First-principles data

Task: estimate the HSE06 result for Ga2SbS4 in I4/m (+1.6% biaxial strain in the (001) plane) (remark: doubtful: a missing or small moment may come from starting with too little spin, or none).
Answer: calculated electronic band gap 0.00 eV

Task: estimate the HSE12s result for ordered Sr0.5Ca0.5Rh2Sn2 in #65 (uniaxial ε_[001] = +3%, ε_⊥ = 0).
Answer: calculated electronic band gap 0.00 eV

Q: What does HSE12s give for TiMo3 in #71?
A: The calculated electronic band gap is 0.00 eV.

Q: What does r2SCAN give for ordered Cd0.6Zn0.4S0.8Se0.2 in #160 (uniaxial ε_[11-20] = -1.5%, ε_⊥ = 0)?
A: The calculated electronic band gap is 1.21 eV.

Task: estimate the LDA result for YScO4 in #8.
Answer: calculated electronic band gap 3.45 eV

Task: estimate the HSE06 result for TaRhNi2 in #119.
Answer: calculated electronic band gap 0.00 eV

Q: What does HSE06 give for Nb4VZn in #38?
A: The calculated electronic band gap is 0.00 eV.

Q: What does HSE06 give for Ta6AgPd3 in #38?
A: The calculated electronic band gap is 0.00 eV.

Measurements on Ag0.5Ga0.5Ge0.5Se2 (alloy, I-42d) find a band gap of 2.01 eV (UV-Vis diffuse reflectance).
Q: What does HISS give for AgGaGeSe4 in #82?
A: The calculated electronic band gap is 2.62 eV.

Q: What does PBEsol+SOC give for ordered Rb0.5Cs0.5ScS2 in #187?
A: The calculated electronic band gap is 1.60 eV.

Q: What does M06-SX give for PbBiVO5 in #2?
A: The calculated electronic band gap is 4.49 eV.

Q: What does HSE06 give for Ti5WGa2 in I4/mmm?
A: The calculated electronic band gap is 0.00 eV.

Task: estimate the DD-RSH-CAM result for ordered CsO4I0.5Br0.5 in #119 ((001) in-plane biaxial strain of +1%).
Answer: calculated electronic band gap 8.20 eV

Task: estimate the HSE06 result for In2C3N6 in #12 (uniaxial ε_[100] = +3%, ε_⊥ = 0).
Answer: calculated electronic band gap 2.17 eV

As measured, MgSnO3 (phase not stated) has an optical gap of 3.38 eV (film, direct allowed, spray-deposited from 1:1 Mg:Sn solution, annealed at 500 C, Tauc plot).
Q: What does PBEsol give for MgSnO3 in C2/m?
A: The calculated electronic band gap is 2.05 eV.

Q: What does HISS give for SrPbSn2O6 in R3?
A: The calculated electronic band gap is 4.23 eV.

Q: What does LAK give for Pb3Sn2S4Se in #160?
A: The calculated electronic band gap is 0.53 eV.

Task: estimate the optB86b-vdW result for AlMo5 in #65.
Answer: calculated electronic band gap 0.00 eV

Task: estimate the HSE06 result for W4GaGeC2 in P-6m2 (on the lattice of V4GaGeC2).
Answer: calculated electronic band gap 0.00 eV

Experiment gives BaMoO4 (I41/a) an optical gap of 4.43 eV (at an unstated temperature, by optical absorption, on a single crystal).
Task: estimate the DD-RSH-CAM result for scheelite-type BaMoO4 in I41/a.
Answer: calculated electronic band gap 7.43 eV

Q: What does TASK give for InAsO3 in #160?
A: The calculated electronic band gap is 4.18 eV.

Q: What does r2SCAN give for Ti2PdN in R3m?
A: The calculated electronic band gap is 0.00 eV.

Q: What does HSE06 give for LuScAu2O6 in #10 ((100) in-plane biaxial strain of +1.5%)?
A: The calculated electronic band gap is 1.63 eV.

Q: What does HSE12 give for NbRhCu4 in #216?
A: The calculated electronic band gap is 0.00 eV.